Computed values

Compound & Symmetry & Case & observed & Functional & Result \\
\hline
LiLa2RuO6 & P21/c & - & - & DFT (PBE) & formation energy per atom -2.44 eV per atom \\
BiI3 & P63/m, #176 & - & BiI3 (trigonal layered, R-3): band gap 1.73 eV (bulk) & DFT (PBE) & theoretical VBM–CBM gap 2.28 eV \\
PdBe3B & P213, #198 & - & - & r2SCAN meta-GGA & net magnetization 0.00 μB/atom \\
Mn4Fe4Co7Si5 & R3m, #160 & - & - & r2SCAN meta-GGA & mean atomic volume 10.9 Å^3/atom \\
CsCu3NiF12 & R-3m, #166 & - & - & r2SCAN meta-GGA & mean atomic volume 15.1 Å^3/atom \\
Li2Fe(SO4)2 & P-3, #147 & element: Fe & - & r2SCAN+U+V (U and V by linear response) & fundamental gap from Hubbard-corrected r2SCAN (r2SCAN+U+V) 6.23 eV \\
NpPt15Al4 & Cmmm, #65 & - & - & r2SCAN meta-GGA & theoretical VBM–CBM gap 0.00 eV \\
NaCaBi & F-43m, #216 & - & - & r2SCAN meta-GGA & formation energy per atom -0.83 eV per atom \\
GdAg6Zn & Fm-3m, #225 & - & - & r2SCAN meta-GGA & formation energy per atom 0.06 eV per atom \\
CaYON & P21/c, #14 & - & - & DFT (PBE) & mean atomic volume 14.6 Å^3/atom \\
WRuB4 & P-6m2, #187 & - & - & r2SCAN meta-GGA & mean atomic volume 9.2 Å^3/atom \\
WO2I2 & C2/c, #15 & - & - & DFT (PBE) & net magnetization 0.00 μB/atom \\
Ba7O4I6 & Cm, #8 & - & - & r2SCAN+rVV10 & mean atomic volume 34.8 Å^3/atom \\
Rb4Cu2Cd5S8 & P-42m, #111 & - & - & r2SCAN meta-GGA & formation energy per atom -0.88 eV per atom \\
Ag4Mn3O8 & P4132 & - & - & r2SCAN+U & formation energy per atom -1.17 eV per atom \\
NaMnF4 & P21/c, #14 & - & - & r2SCAN+rVV10 & theoretical VBM–CBM gap 1.58 eV \\
LuAc2WO6 & P21/c, #14 & - & - & r2SCAN+U & mean atomic volume 14.7 Å^3/atom \\
Cs2RbAg3Sb2 & R-3m, #166 & - & - & r2SCAN meta-GGA & formation energy per atom -0.41 eV per atom \\
NbI5 & I4, #79 & - & NbI5 (phase not stated): formation enthalpy -64.6 kcal/mol (298 K) & r2SCAN+rVV10 & formation energy per atom -0.48 eV per atom \\
BaBiO2Cl & P-4m2 & - & BaBiO2Cl (Cmcm): band gap 3.71 eV (powder, UV-vis diffuse reflectance) & HSE06 hybrid DFT & theoretical VBM–CBM gap 4.27 eV \\
Ba2Si6P6S5 & C2 & - & - & HSE06 hybrid DFT & theoretical direct gap E_g^dir 1.99 eV \\
UNSe & P4/nmm, #129 & - & - & r2SCAN meta-GGA & net magnetization 0.33 μB/atom \\
Li2Ca4Si2O & I4/mmm, #139 & - & - & r2SCAN meta-GGA & theoretical VBM–CBM gap 0.16 eV \\
BiGaO3 & Pc & - & - & HSE06+D3 & mean atomic volume 12.6 Å^3/atom \\
CaCN2 & P3121 & - & CaCN2 (R-3m): formation enthalpy -0.921 eV/atom (298 K) & r2SCAN meta-GGA & formation energy per atom -0.89 eV per atom \\
MnPd2As & I4/mmm, #139 & - & - & r2SCAN meta-GGA & largest local moment 4.13 Bohr magnetons; net magnetization 0.78 T; absolute spin polarisation at the Fermi level 55 %; energy of the lowest non-ferromagnetic order relative to the ferromagnetic state 22.7 meV per magnetic atom \\
LiIrNbO6 & P42nm, #102 & - & - & r2SCAN meta-GGA & largest local moment 0.98 Bohr magnetons; net magnetization 0.00 T; energy of the lowest non-ferromagnetic order relative to the ferromagnetic state -106.9 meV per magnetic atom \\
SrNi2F6 & R32, #155 & - & - & r2SCAN meta-GGA & mean atomic volume 13.3 Å^3/atom \\
Be4Ti3O8 & C2/m, #12 & - & - & DFT (PBE) & formation energy per atom -2.66 eV per atom \\
Rb2CuMnF6 & I4/mmm, #139 & - & - & r2SCAN+U & mean atomic volume 14.7 Å^3/atom \\
double perovskite Ba2InTaO6 & - & - & - & r2SCAN+U & theoretical VBM–CBM gap 4.80 eV \\
zinc-blende MnSe & F-43m, #216 & - & volume 24.64 Å³/atom (diffraction) & HSE06 hybrid DFT & mean atomic volume 25.8 Å^3/atom \\